## ordered ZrS0.5SeTe0.5 (space group Cm)
r²SCAN+D3(BJ) results
cell parameter a: 14.37 angstrom
unit-cell parameter b: 3.801 angstrom
lattice constant c: 6.583 angstrom
crystal density: 5.189 g cm⁻³
avg. NN distance r_NN: 2.658 angstrom
conventional-cell β: 117.2 °

## sodium thallium indium bromide (Na2TlInBr4) (space group P2/m)
r²SCAN results
cell parameter a: 7.566 angstrom
unit-cell parameter b: 4.369 angstrom
lattice constant c: 7.995 angstrom
crystal density: 4.534 g cm⁻³
avg. NN distance r_NN: 3.083 angstrom
conventional-cell β: 108.4 °

## scandium silver selenide (Sc5AgSe8) (space group F-43m)
HSE results
cell parameter a: 11.24 angstrom
crystal density: 4.505 g cm⁻³
avg. NN distance r_NN: 2.615 angstrom
mean separation ⟨d⟩ between scandium and its 4 closest neighbors: 2.665 angstrom

## ordered Cd0.5Zn0.5S0.75Te0.25 (space group R3m)
r²SCAN results
cell parameter a: 4.075 angstrom
lattice constant c: 40.85 angstrom
crystal density: 4.912 g cm⁻³
avg. NN distance r_NN: 2.441 angstrom
shortest bond length from S to its first coordination sphere: 2.321 angstrom
longest S bond length in the first coordination shell: 2.529 angstrom

## ordered Mg0.5Cd0.25Zn0.25O (space group I-42m), biaxial ε_∥ = +0.8%, (001) plane
r²SCAN results
cell parameter a: 4.746 angstrom
lattice constant c: 9.117 angstrom
crystal density: 4.696 g cm⁻³
avg. NN distance r_NN: 2.006 angstrom
shortest bond length from Cd to its first coordination sphere: 2.189 angstrom
longest Cd bond length in the first coordination shell: 2.189 angstrom

## tantalum molybdenum gallium carbide (Ta3MoGa2C2) (space group P3m1)
r²SCAN results
cell parameter a: 3.110 angstrom
lattice constant c: 13.33 angstrom
crystal density: 11.93 g cm⁻³
avg. NN distance r_NN: 2.309 angstrom

## AgCuCdSnSeS3 (space group P1)
r²SCAN results
cell parameter a: 5.639 angstrom
unit-cell parameter b: 5.653 angstrom
lattice constant c: 7.112 angstrom
crystal density: 5.085 g cm⁻³
avg. NN distance r_NN: 2.401 angstrom
shortest bond length from Sn to its first coordination sphere: 2.443 angstrom

## gamma-Ge3N4, P = 2.5 GPa
r²SCAN results
cell parameter a: 8.188 angstrom
crystal density: 6.628 g cm⁻³
avg. NN distance r_NN: 1.914 angstrom
shortest bond length from Ge to its first coordination sphere: 1.887 angstrom
longest Ge bond length in the first coordination shell: 1.984 angstrom
volume change: -0.983 %
measured: Ge3N4 (Fd-3m) at ambient pressure: a = 8.213 Å (powder, X-ray diffraction); Ge3N4 (γ, spinel, Fd-3m) at ambient pressure: density = 6.57 g/cm³